DFT results

| Crystal | Symmetry | System | Theory | Remark | Result | experiment |
|---|---|---|---|---|---|---|
| zinc-blende InP | F-43m | - | PBEsol | without LO-TO splitting | top optical phonon 298 cm⁻¹ | highest zone-centre phonon = 308.2 cm⁻¹ (zincblende, 4.2 K, quoted from earlier work) |
| La1 O6 Rb1 Zr2 | Amm2, #38 | (001) plane strained biaxially by +2.4% | HSE06@PBE | - | calculated band gap 5.0 eV | - |
| Cd1 O3 P1 | R3, #146 | +1.2% strain applied along the [0001] axis | SevenNet-l3i5 (machine-learned potential) | - | volume 18 Å³ per atom | - |
| Cl3 Mg1 Ti1 | Cmcm, #63 | - | PBEsol | doubtful: it relaxed to a cell whose proportions differ from the given one's by over 8% | volume 20 Å³ per atom | - |
| Cu1 Ni1 Zn2 | Pmmm, #47 | - | PET-OMat-S (machine-learned potential) | - | shear modulus (Hill average) 41.10 GPa; Young's modulus (Hill average) 111.5 GPa; Poisson's ratio (Hill average) 0.356; longitudinal speed of sound in a polycrystal 4.670 km/s; transverse speed of sound in a polycrystal 2.209 km/s; elastic Debye temperature 319.1 K | - |
| ordered Al0.5Ga0.5 | P4/mmm, #123 | at p = 8 GPa | MACE-MPA-0 (machine-learned potential) | without LO-TO splitting | top optical phonon 286 cm⁻¹ | - |
| Al4 Ga2 N3 Sb3 | P3m1, #156 | - | rVV10 | - | density of states within about 0.4 eV of the Fermi level 0.311 states/eV per atom | - |
| Nb1 P1 | I41md, #109 | (001) plane strained biaxially by -3% | revPBE | - | volume 16 Å³ per atom | - |